Simulation summary

Q: What does LDA give for ordered TiGe0.5Si1.5 (C222) ([001] axis strained uniaxially by +2.4%)?
A: The density of states N(E) averaged over approximately E_F ± 0.4 eV is 0.380 states/eV per atom.

Task: estimate the GGA-PBE result for WTiP2I2 (P-6m2).
Answer: calculated bandgap 0.00 eV

Q: What does PET-MAD-S 1.6 (machine-learned potential) give for Sn3GeSi2N8 (Pm)?
A: The formation energy is -0.28 eV atom⁻¹.

Task: estimate the GGA-PBEsol result for ordered W0.25Mo0.75Si2 (C2/m).
Answer: volume 13.3 Å^3/atom

Q: What does optB88-vdW give for CoCu3 (P-6m2)?
A: The density of states N(E) averaged over approximately E_F ± 0.2 eV is 0.612 states/eV per atom, the Fermi velocity averaged over the Fermi surface is 4.458 10⁵ m/s, the spin polarisation in the vicinity of the Fermi level is -45.61 % and the maximum local spin moment is 1.463 μ_B.

Task: estimate the SCAN result for HfTaN2 (P-6m2) (remark: doubtful: it includes the strain energy of another functional's geometry).
Answer: formation energy -1.54 eV atom⁻¹

Task: estimate the MACE-MPA-0 (machine-learned potential) result for GaInAsBi (P3m1).
Answer: volume 31.5 Å^3/atom

Q: What does LDA give for Co10NiCu (P3m1)?
A: The net magnetization is 1.37 μB per atom.

Task: estimate the GGA-PBEsol result for GeSiCSn (Pmm2).
Answer: density of states N(E) averaged over approximately E_F ± 0.2 eV 0.270 states/eV per atom and Fermi velocity averaged over the Fermi surface 8.358 10⁵ m/s

Q: What does LDA give for HfPtS4 (P2/m) (-3% uniaxial strain along [001])?
A: The calculated min. direct gap is 0.751 eV.

Task: estimate the GGA-PBE result for NbMoN2 (P6_3/mmc) ((0001)-plane biaxial strain: +3%).
Answer: volume 10.9 Å^3/atom

Q: What does LDA give for a 2D slab of FeCoO4?
A: The density of states N(E) averaged over approximately E_F ± 0.2 eV is 0.683 states/eV per atom, the spin polarisation in the vicinity of the Fermi level is -74.78 % and the maximum local spin moment is 1.918 μ_B.

In experiments on Cr2Te3 (P-31c), the ordered moment is 2.78 μB (for Cr, the largest of three Cr sites, by neutron scattering, on a single crystal).
Q: What does r²SCAN give for Cr2Te3 (chromium(III) telluride) (R-3)?
A: The maximum local spin moment is 2.930 μ_B.

Q: What does SCAN give for LiFeS2 (P-3m1)?
A: The net magnetization is 0.25 μB per atom.

Q: What does WC give for LaScO3 (lanthanum scandate) (P3m1)?
A: The formation energy is -3.61 eV atom⁻¹.

Task: estimate the MACE-MPA-0 (machine-learned potential) result for Li2MnCoAs2 (P-4m2) ((001)-plane biaxial strain: -1.2%).
Answer: volume 14.8 Å^3/atom